- FeNi9Zn2 in No. 123, (001) biaxial strain, ε = -3%: DFT (PBEsol) length of lattice vector a 3.402 Å, unit cell dimension c 10.89 Å, ρ_calc 9.421 g/cm^3, mean distance to the closest neighbouring atom 2.406 Å, smallest first-neighbour distance of nickel 2.406 Å, d_max from Ni to its first coordination shell 2.522 Å
- NbSn3S5Se3 in Cm, at 2 GPa: r2SCAN meta-GGA length of lattice vector a 12.72 Å, unit cell dimension b 7.464 Å, unit cell dimension c 7.309 Å, ρ_calc 4.951 g/cm^3, mean distance to the closest neighbouring atom 2.537 Å, smallest first-neighbour distance of niobium 2.428 Å
- Sn3Ge5Se2Te6 in No. 8: DFT (PBEsol) length of lattice vector a 7.414 Å, unit cell dimension b 4.206 Å, unit cell dimension c 27.64 Å, ρ_calc 6.350 g/cm^3, mean distance to the closest neighbouring atom 2.839 Å, β angle of the conventional unit cell 94.45 °
- TiNbMo5 in No. 42, uniaxially strained by +1% along [010]: r2SCAN meta-GGA length of lattice vector a 3.164 Å, unit cell dimension b 4.566 Å, unit cell dimension c 31.29 Å, ρ_calc 9.116 g/cm^3, mean distance to the closest neighbouring atom 2.708 Å, smallest first-neighbour distance of titanium 2.718 Å
- Co2Ni9As in No. 123, (001) biaxial strain, ε = -0.8%: DFT (PBEsol) length of lattice vector a 3.459 Å, unit cell dimension c 10.59 Å, ρ_calc 9.450 g/cm^3, mean distance to the closest neighbouring atom 2.446 Å, smallest first-neighbour distance of cobalt 2.446 Å, d_max from Co to its first coordination shell 2.452 Å
- In3GaAs2Sb2 in No. 25, uniaxially strained by -0.5% along [010]: r2SCAN meta-GGA length of lattice vector a 4.390 Å, unit cell dimension b 4.392 Å, unit cell dimension c 12.53 Å, ρ_calc 5.552 g/cm^3, mean distance to the closest neighbouring atom 2.652 Å, smallest first-neighbour distance of arsenic 2.557 Å
- La3BiSe2 in P-3m1: r2SCAN meta-GGA length of lattice vector a 4.457 Å, unit cell dimension c 10.84 Å, ρ_calc 6.978 g/cm^3, mean distance to the closest neighbouring atom 3.118 Å, smallest first-neighbour distance of bismuth 3.255 Å, d_max from Bi to its first coordination shell 3.255 Å
- FeAgO4 in No. 82: r2SCAN meta-GGA length of lattice vector a 6.085 Å, unit cell dimension c 4.542 Å, ρ_calc 4.497 g/cm^3, mean distance to the closest neighbouring atom 1.717 Å
- C12H4Cl4S4 in No. 14: r²SCAN+D3(BJ) length of lattice vector a 4.168 Å, unit cell dimension b 13.91 Å, unit cell dimension c 12.15 Å, ρ_calc 1.976 g/cm^3, mean distance to the closest neighbouring atom 1.408 Å, β angle of the conventional unit cell 94.25 °; vs lab value: a = 4.289, b = 13.968, c = 11.991 Å (single crystal, 123.1 K, single-crystal X-ray diffraction, on the paper's own axes)
- Co2Pt2Cu3 in No. 12, (001) biaxial strain, ε = +1.5%: DFT (PBEsol) length of lattice vector a 11.08 Å, unit cell dimension b 2.694 Å, unit cell dimension c 6.347 Å, ρ_calc 13.18 g/cm^3, mean distance to the closest neighbouring atom 2.505 Å, smallest first-neighbour distance of copper 2.462 Å
- MgLa2CrO6 in No. 148, (0001) biaxial strain, ε = +1.6%: r2SCAN meta-GGA length of lattice vector a 5.618 Å, unit cell dimension c 13.15 Å, ρ_calc 6.236 g/cm^3, mean distance to the closest neighbouring atom 2.043 Å, smallest first-neighbour distance of oxygen 1.929 Å, d_max from O to its first coordination shell 2.058 Å
- RbKCu4Cl4I2 in Pm, +3% biaxial strain in the (100) plane: HSE06 hybrid DFT length of lattice vector a 7.168 Å, unit cell dimension b 5.617 Å, unit cell dimension c 9.307 Å, ρ_calc 3.721 g/cm^3, mean distance to the closest neighbouring atom 2.564 Å, smallest first-neighbour distance of copper 2.381 Å
- Ta3NbFe4Co4Ga4 in No. 215, at 6 gigapascals: DFT (PBEsol) length of lattice vector a 5.813 Å, ρ_calc 11.61 g/cm^3, mean distance to the closest neighbouring atom 2.515 Å, smallest first-neighbour distance of tantalum 2.516 Å, d_max from Ta to its first coordination shell 2.518 Å, (V − V0)/V0 -2.405 %
- c-Zr3N4 in No. 220: r2SCAN meta-GGA length of lattice vector a 6.776 Å, ρ_calc 7.038 g/cm^3, mean distance to the closest neighbouring atom 2.219 Å; vs lab value: a = 6.74 Å (powder), density = 7.15 g/cm³ (cubic (c-Zr3N4))
- GeBr4 in No. 121: HSE06+D3 length of lattice vector a 5.987 Å, unit cell dimension c 10.88 Å, ρ_calc 3.340 g/cm^3, mean distance to the closest neighbouring atom 2.277 Å, smallest first-neighbour distance of bromine 2.277 Å, d_max from Br to its first coordination shell 2.277 Å
- Nd2Co2Al in No. 71, at 5 gigapascals: DFT (PBEsol) length of lattice vector a 4.120 Å, unit cell dimension b 5.347 Å, unit cell dimension c 7.736 Å, ρ_calc 8.445 g/cm^3, mean distance to the closest neighbouring atom 2.561 Å, smallest first-neighbour distance of cobalt 2.461 Å
- LaMnPtGe2 in No. 119: DFT (PBEsol) length of lattice vector a 4.210 Å, unit cell dimension c 10.53 Å, ρ_calc 9.501 g/cm^3, mean distance to the closest neighbouring atom 2.648 Å, smallest first-neighbour distance of manganese 2.499 Å, d_max from Mn to its first coordination shell 2.499 Å
- Nb3Co4Ge4 in No. 71: r2SCAN meta-GGA length of lattice vector a 3.762 Å, unit cell dimension b 6.470 Å, unit cell dimension c 12.43 Å, ρ_calc 8.837 g/cm^3, mean distance to the closest neighbouring atom 2.420 Å
- gamma-Y2Si2O7: r2SCAN meta-GGA length of lattice vector a 4.704 Å, unit cell dimension b 10.85 Å, unit cell dimension c 5.594 Å, ρ_calc 4.047 g/cm^3, mean distance to the closest neighbouring atom 1.742 Å, β angle of the conventional unit cell 96.08 °; vs lab value: density = 4.04 g/cm³ (γ, theoretical density)
- Sn5SiGe6 in P3m1: r2SCAN meta-GGA length of lattice vector a 4.267 Å, unit cell dimension c 20.93 Å, ρ_calc 5.320 g/cm^3, mean distance to the closest neighbouring atom 2.557 Å, smallest first-neighbour distance of silicon 2.559 Å, d_max from Si to its first coordination shell 2.608 Å
- Sb4As2TeS3 in Cm, +0.8% uniaxial strain along [010]: HSE06+D3 length of lattice vector a 10.99 Å, unit cell dimension b 4.029 Å, unit cell dimension c 12.69 Å, ρ_calc 5.548 g/cm^3, mean distance to the closest neighbouring atom 2.501 Å, smallest first-neighbour distance of antimony 2.415 Å
- SnSe in No. 87, (001) biaxial strain, ε = -0.8%: HSE06 hybrid DFT length of lattice vector a 11.77 Å, unit cell dimension c 3.934 Å, ρ_calc 4.822 g/cm^3, mean distance to the closest neighbouring atom 2.704 Å, smallest first-neighbour distance of selenium 2.704 Å, d_max from Se to its first coordination shell 3.244 Å; vs lab value: unstrained SnSe (orthorhombic, Pnma): density = 6.19 g/cm³
- Fe6In2SnPb3 in Imm2, at 9 GPa: r2SCAN meta-GGA (remark: not the ground state) length of lattice vector a 5.243 Å, unit cell dimension b 8.918 Å, unit cell dimension c 9.088 Å, ρ_calc 10.20 g/cm^3, mean distance to the closest neighbouring atom 2.622 Å
- Sr7In3O2 in Cmmm, +2% uniaxial strain along [100]: r2SCAN meta-GGA length of lattice vector a 5.232 Å, unit cell dimension b 25.34 Å, unit cell dimension c 5.237 Å, ρ_calc 4.735 g/cm^3, mean distance to the closest neighbouring atom 2.794 Å, smallest first-neighbour distance of indium 3.399 Å